arsenious oxide (As2O3) in #14
functional: PBE
average volume per atom: 20 Å3/atom
measured: As2O3 (Fd-3m): volume 16.98 Å³/atom (diffraction)

Mn4Cu3CeO12 in #204
functional: r2SCAN
average volume per atom: 10 Å3/atom

D03 triiron aluminide
functional: r2SCAN
average volume per atom: 12 Å3/atom

CuCaN in #47
functional: r2SCAN
average volume per atom: 15 Å3/atom

lithium tetraselenophosphate (Li3PSe4) in #215
functional: HSEsol
average volume per atom: 23 Å3/atom

TcHgF6 in #83
functional: r2SCAN
average volume per atom: 18 Å3/atom

ReAlBeO6 in #4
functional: r²SCAN+rVV10
average volume per atom: 13 Å3/atom

YRb2CsBr6 in #15
functional: r²SCAN+rVV10
average volume per atom: 40 Å3/atom